DFT results

Hf1 Li2 in P6/mmm, hexagonal
functional: DFT-PBEsol
average volume per atom: 18 Å³/atom

ordered ZnS0.5Se0.5 in P3m1, trigonal
functional: hybrid DFT (HSE06)
calculated energy gap: 2.7 eV

Cd1 Pb4 S3 Se2 in I4mm, tetragonal
functional: PET-OMat-S (machine-learned potential)
ΔEf: -0.5 eV per atom

Na1 Rb1 S2 Zn1 in P3m1, trigonal
functional: DFT-PBEsol
remark: doubtful: the cell is unstable against strain in DFT
c11: 44.35 GPa
c12: 32.83 GPa
c13: 15.28 GPa
c33: 66.46 GPa
c44: -8.40 GPa

TiAgAl in P63/mmc
functional: HISS
average volume per atom: 16 Å³/atom

Mg3CdS4 in P-43m, -0.75% uniaxial strain along [001]
functional: hybrid DFT (HSE06)
calculated energy gap: 3.7 eV

Co9 Ta2 Ti1 in P-3m1, trigonal
functional: DFT (r2SCAN)
min. optical phonon freq. at Γ (imag. as negative): 107.7 cm⁻¹

ramsdellite titanium(IV) oxide in Pnma, orthorhombic
functional: hybrid DFT (HSE06)
remark: without LO-TO splitting
ω_max(Γ): 873 cm⁻¹
measured: TiO2 (rutile, P42/mnm): highest zone-centre phonon = 826 cm⁻¹ (B2g, highest Raman-active mode)

Se3 Ti2 in R-3c, rhombohedral
functional: HISS
remark: doubtful
calculated energy gap: 1.5 eV

Bi1 Cd1 Sb1 Sr2 in Cmc2_1, orthorhombic
functional: PET-OMat-S (machine-learned potential)
min. optical phonon freq. at Γ (imag. as negative): 41.97 cm⁻¹

ordered Cd0.4Hg0.6S0.2Te0.8 in Cm, monoclinic
functional: Stillinger-Weber (force field)
average volume per atom: 32 Å³/atom

Al1 C1 N1 Zr3 in P-3m1, trigonal
functional: PET-OMAD-S (machine-learned potential)
c44: 104.6 GPa
VRH Poisson's ratio: 0.221
polycrystalline longitudinal elastic wave velocity vl: 6.771 km s⁻¹
aggregate shear-wave velocity VS: 4.054 km s⁻¹
Debye characteristic temperature from elastic data: 540.0 K

InAl4Sb5 in Imm2, +3% biaxial strain in the (001) plane, other dimensions held
functional: DFT (r2SCAN)
strain energy Es: 19.27 meV per atom
direction-averaged in-plane stress σip (positive for tension): 3.161 GPa

ordered Ga0.5Al0.5As in P3m1, trigonal
functional: DFT-PBEsol
min. optical phonon freq. at Γ (imag. as negative): 61.88 cm⁻¹
κl,avg (300 K): 33.98 W/m·K
phonon thermal conductivity perpendicular to the c-axis at 300 K: 35.77 W/m·K
average κL at 300 K (isotopically pure): 34.43 W/m·K
measured: Ga0.5Al0.5As (alloy, F-43m): thermal conductivity = 11 W/(m K) (alloy)

AgGeBi in P3m1, on the lattice of AuGeBi
functional: DFT-PBEsol
min. optical phonon freq. at Γ (imag. as negative): 81.12 cm⁻¹

Zr7TiN4 in Imm2
functional: PET-OMat-S (machine-learned potential)
ΔEf: -1.3 eV per atom

Cd1 Co2 P2 in I4/mmm, tetragonal
functional: SevenNet-l3i5 (machine-learned potential)
average volume per atom: 13 Å³/atom

ZrTiPt2Si2 in P-4m2, -2.4% biaxial strain in the (100) plane
functional: DFT-PBEsol
min. optical phonon freq. at Γ (imag. as negative): 102.8 cm⁻¹

SbS2 in C2/m
functional: HSE06+D3(BJ)
average volume per atom: 23 Å³/atom

Cu1 Ru1 W2 in Cmmm, orthorhombic
functional: rSCAN
ΔEf: 0.2 eV per atom

Ba2Sr2Li3AgAs4 in Imm2
functional: DFT (r2SCAN)
ΔEf: -1.1 eV per atom

CsCl-type ruthenium monoaluminide
functional: DFT (LDA)
remark: without LO-TO splitting
ω_max(Γ): 327 cm⁻¹

Ga7AlN8 in P3m1
functional: DFT-PBEsol
average volume per atom: 11 Å³/atom

scheelite-type YVO4 in I41/a
functional: WC
calculated energy gap: 2.9 eV
measured: YVO4 (I41/amd): optical gap = 3.78 eV (at an unstated temperature, by optical absorption, on a single crystal)